Calculated properties

Pd2Ag4Sn (Cmmm), (010) surface by r2SCAN+rVV10 → work function 4.21 eV
MnFeOs3 (Cmcm) by DFT (r2SCAN) → density 17.07 g/cm³, energy above competing phases 61 meV/atom, cohesive energy 6.43 eV/atom, states at Fermi level 0.63 per eV per atom
Ba4CeMn3(PO4)8 (C2/m) by hybrid DFT (HSE06) → computed band gap 3.31 eV
SrLaCo2N2 (P4_2/nnm) by DFT (r2SCAN) → formation energy -0.70 eV per atom
CaV2O6 (Pbcn) by DFT (r2SCAN) → bulk modulus 111 GPa; vs observed: CaV2O6 (C2/m): bulk modulus 49.1 GPa (powder, high-pressure synchrotron X-ray diffraction)
HfZrSi2O8 (I-4m2) by DFT (r2SCAN) → formation energy -3.44 eV per atom
LiFeIr2 (I4/mmm), spin polarisation off by DFT (r2SCAN) → volume 12.3 Å³ per atom
Cs8Mg32Sb3As21 (P4mm) by the study of doping limits (r2SCAN, against HSE06's band edges) → n-type doping limit below the conduction-band bottom -0.35 eV
Ta2VSnC2S2 (R-3m) by DFT (r2SCAN) → volume 15.1 Å³ per atom
Si40C39 (I-4) by DFT (r2SCAN) → formation energy -0.24 eV per atom
CaLaAg3 (Cmcm) by DFT (r2SCAN) → density 6.50 g/cm³, energy above competing phases 20 meV/atom, cohesive energy 3.21 eV/atom, states at Fermi level 0.66 per eV per atom
SnCl4·3H2O (P2_1/c) by hybrid DFT (HSE06) → computed band gap 4.87 eV
rock salt BaS, (100) surface by r2SCAN+rVV10 → ionization energy 4.44 eV; vs observed: BaS (cubic, Fm-3m): ionisation energy 4.9 eV (298 K, photoelectric threshold)
Mn3O2(TeO3)2 (C2/c) by r2SCAN+U+rVV10 → volume 13.6 Å³ per atom
ZrAuZn (P6_3/mmc) by DFT (r2SCAN) → formation energy -0.53 eV per atom
Zn2Be2Se3S (C2) by DFT (r2SCAN) → formation energy -0.93 eV per atom